First-principles data

We ran DFT (PBE) on ordered Hf₀.₅Zr₀.₅N (space group C2/m) (under uniaxial strain of -3.6% in the [010] direction) and found that its volume is 11.7 Å³ per atom.
When alpha-tin monoxide ((001) in-plane biaxial strain of -2.4%) is calculated with PBE+D3, the volume is 17.8 Å³ per atom. As measured, unstrained SnO (P4/nmm) has a volume of 17.46 Å³/atom (diffraction).
When TiTa₂NbO₈ (space group Immm) is calculated with r2SCAN meta-GGA, the volume is 11.5 Å³ per atom.
When ordered In₀.₅Ga₀.₅S₀.₁₂₅Se₀.₈₇₅ (space group P3m1) (external pressure of 2 GPa) is calculated with PET-OMAD-S+D3(BJ) (machine-learned potential), the volume is 23.5 Å³ per atom.
When Ga4PAsSb2 (space group Cm) (+0.8% biaxial strain in the (001) plane) is calculated with optB88-vdW, the volume is 26.6 Å³ per atom.
We ran PET-OMat-S+D3(BJ) (machine-learned potential) on Ca₃GeS (space group Imma) (under uniaxial strain of -3% in the [010] direction) and found that its volume is 27.1 Å³ per atom.
We ran PET-OMat-S (machine-learned potential) on Pb₃Zn₂S₃Se₂ (space group Cm) and found that its volume is 28.1 Å³ per atom.
When SnHfSiO₆ (space group P2) is calculated with DFT (PBEsol), the volume is 20.0 Å³ per atom.
When ordered Na₀.₅Li₀.₅AlO₂ (space group C222₁) is calculated with optB88-vdW, the volume is 11.9 Å³ per atom.
We ran EAM (force field) on hcp Cu (space group P63/mmc) (at 3 GPa) and found that its volume is 11.8 Å³ per atom. Measurements on Cu (Fm-3m) at ambient pressure find a volume of 11.81 Å³/atom (diffraction).
When LiAgS₂ (space group Pnnm) is calculated with DFT-LDA, the volume is 17.2 Å³ per atom.
When AlIn5N6 (space group P-6m2) is calculated with DFT-LDA, the volume is 15.0 Å³ per atom.
When Zr (space group Fm-3m) is calculated with WC, the volume is 22.3 Å³ per atom. Experiment gives Zr (Im-3m) a volume of 23.72 Å³/atom (diffraction).
We ran GFN1-xTB (tight binding) on Ru₉Rh (space group P6̄m2) ((0001) in-plane biaxial strain of +1.2%) and found that its volume is 14.4 Å³ per atom.
When alpha-Ga₄GeO₈ ((010) in-plane biaxial strain of +1%) is calculated with DFT (PBEsol), the volume is 11.1 Å³ per atom. In experiments on unstrained Ga4GeO8 (C2/m), the volume is 10.84 Å³/atom (diffraction).
We ran MACE-MPA-0 (machine-learned potential) on HfZr3O8 (space group C222) (+1.5% biaxial strain in the (100) plane) and found that its volume is 15.0 Å³ per atom.
We ran DFT (PBE) on cinnabar mercury telluride (remark: doubtful) and found that its volume is 33.7 Å³ per atom. Measurements on HgTe (F-43m) find a volume of 33.70 Å³/atom (diffraction).
We ran DFT (PBE) on Mn₂Rh₂SbPb₃ (space group Pm) and found that its volume is 21.5 Å³ per atom.
We ran MACE-MPA-0 (machine-learned potential) on PdCu₃InBi (space group P6̄m2) (external pressure of 4 GPa) and found that its volume is 16.8 Å³ per atom.
We ran DFT-LDA on ordered Sn₀.₂₅Si₀.₂₅Ge₀.₅ (space group P4̄m2) and found that its volume is 24.1 Å³ per atom.
We ran r2SCAN meta-GGA on trigonal potassium hexafluorogermanate and found that its volume is 13.9 Å³ per atom. Experiment gives it a volume of 14.13 Å³/atom (diffraction).
We ran rigid-ion Morse (force field) on Al₂GeO₅ (space group Pnma) and found that its volume is 10.6 Å³ per atom.
We ran PET-OMat-S (machine-learned potential) on VW₄Ge₃Si₇ (space group Cm) ((100) in-plane biaxial strain of -1.2%) and found that its volume is 13.8 Å³ per atom.
We ran r2SCAN+D3(BJ)-ATM on NbPt₃SSe₇ (space group Pm) (remark: doubtful: it relaxed to a cell whose proportions differ from the given one's by over 8%) and found that its volume is 22.0 Å³ per atom.